Calculated properties

- Ge1 Sn2 in P-3m1, trigonal: GFN1-xTB (tight binding) volume 30.1 Å³/atom
- Ag3 As1 Ca3 P2 in P-62m, hexagonal, P-62m-ordered, unlike-pair fraction 44%: PET-OMat-S (machine-learned potential) volume 20.8 Å³/atom
- Nb1 O8 Ta1 Ti2 in Pm, monoclinic, (100)-plane biaxial strain: +2.4%: PBEsol volume 11.2 Å³/atom
- Mo2 Si6 W1 in C222, orthorhombic, (010)-plane biaxial strain: -0.75%: SevenNet-0 (machine-learned potential) volume 13.5 Å³/atom
- ordered ZnS₀.₅Se₀.₅ in P6₃mc, hexagonal: PBEsol volume 20.8 Å³/atom
- C1 N4 V4 Zr1 in R3m, rhombohedral, at 7.5 gigapascals: PBE volume 9.2 Å³/atom
- Ag2 Ni1 Sn1 in Pmn2₁, orthorhombic, (010)-plane biaxial strain: -2.4%: PET-OMat-S (machine-learned potential) volume 17.0 Å³/atom
- As1 Bi1 Ga1 In1 in Pmm2, orthorhombic: PBE volume 31.4 Å³/atom
- B1 Ga1 In4 P6 in Cm, monoclinic: LDA volume 21.4 Å³/atom
- Ag1 F2 Li1 in R-3m, rhombohedral: PBEsol volume 11.7 Å³/atom
- Cl4 Cu1 In1 in R-3m, rhombohedral: PBEsol volume 22.0 Å³/atom
- CuBiBr2I2 in P2/m: PET-OMAD-S+D3(BJ) (machine-learned potential) volume 28.9 Å³/atom
- NaGaTe2 in I4/mcm, at 1 GPa: PBEsol volume 26.7 Å³/atom
- C4 Hf1 Ta3 in Pm-3m, cubic, at 7.5 gigapascals: PBE volume 11.2 Å³/atom
- ordered GaAs₀.₂Sb₀.₈ in I-4m2, tetragonal, (110)-plane biaxial strain: +1%: PBE volume 29.0 Å³/atom
- Cd2Zn3SeTe4 in R3m, at 0.5 GPa: rev-vdW-DF2 (remark: doubtful: the cell isn't fully relaxed) volume 30.5 Å³/atom
- Fe2 Ni1 Pt1 in Pmmm, orthorhombic: PBEsol volume 12.2 Å³/atom
- Ti2Mo2CN3 in P3m1, -0.5% uniaxial strain along [0001]: PBE volume 10.1 Å³/atom
- CdZnS2 in R3m, -0.8% uniaxial strain along [0001]: PBEsol volume 21.8 Å³/atom
- InAlAsSb in Pmm2: vdW-DF-cx volume 29.1 Å³/atom
- Ag2SiTeO6 in R3, +3.6% biaxial strain in the (0001) plane: LDA volume 12.2 Å³/atom
- zinc blende SiC: PET-MAD-S 1.6+D3(BJ) (machine-learned potential) volume 10.2 Å³/atom; vs observed: volume = 10.35 Å³/atom (diffraction)
- K2AuF5 in Cmcm: SevenNet-l3i5+D3(BJ) (machine-learned potential) volume 21.5 Å³/atom
- Ba1 Hf2 O6 Pb1 in P4/mmm, tetragonal: MACE-MPA-0 (machine-learned potential) volume 14.6 Å³/atom